- Be3Al2C3 (P63mc, No. 186): GGA-PBE calculated minimum direct band gap 2.38 eV
- Ba2PtO2 (I4/mmm, No. 139): DD-r2SCANH with spin-orbit coupling E_g^dir − E_g (DD-r2SCANH) 0.00 eV
- MnFeNbO6 (R3): r2SCANh average volume per atom 11.2 Å3/atom
- AgZn2AlTe4 (I-42m, No. 121): r²SCAN formation energy per atom -0.50 eV atom⁻¹
- FeSbO4 (I41md, No. 109): HSE average volume per atom 11.0 Å3/atom
- KNaCr2F6 (Pc, No. 7): GGA-PBE average volume per atom 14.4 Å3/atom
- La2MgCoO6 (P21/c, No. 14): r2SCAN+U formation energy per atom -2.82 eV atom⁻¹
- RbMn6As7O24 (P21/m): r2SCAN+U average volume per atom 13.2 Å3/atom [experiment: volume = 13.27 Å³/atom (293 K, diffraction)]
- ordered Sn0.5Ge0.5S (Pmc21, No. 26): optB86b-vdW average volume per atom 22.2 Å3/atom
- Ca2MoCl6 (Pmma, No. 51): r2SCAN+U+rVV10 maximum atomic magnetic moment μ_max 2.58 Bohr magnetons, magnetisation μ_0M 0.00 T, energy of the lowest non-ferromagnetic order relative to the ferromagnetic state -267.7 meV per magnetic atom
- YCr3B4S12 (R32, No. 155): GGA-PBE calculated minimum direct band gap 1.02 eV
- KNa2Zn3Sb3 (R32): HSEsol net magnetization 0.00 μB/atom
- PbTiGeO5 (Aem2, No. 39): r²SCAN average volume per atom 15.9 Å3/atom
- Rb2Pb2O3 (I213, No. 199): r²SCAN theoretical density 6.25 g/cm3, signed distance to the hull of all other phases (positive above) -58 meV atom⁻¹, E_coh 3.63 eV atom⁻¹
- RbFeTcO5 (C2/m, No. 12): r2SCAN+U formation energy per atom -1.70 eV atom⁻¹
- La3O4 (P-3m1, No. 164): PET-MAD, harmonic (on a structure that the potential relaxed and DFT didn't) minimum optical mode frequency at Γ from a machine-learning force field (MLFF, imaginary modes negative) 36 cm^-1, highest Γ-point phonon frequency without LO-TO splitting (machine-learning potential) 485 cm^-1, phonon ω_min over cell-doubling q (ML potential, < 0 if imaginary) 19 cm^-1, MLIP minimum phonon frequency ω_min (negative if imaginary, otherwise 0) 0 cm^-1, maximum phonon frequency (machine-learning potential) 496 cm^-1, mean phonon frequency ⟨ω⟩ (MLIP) 240 cm^-1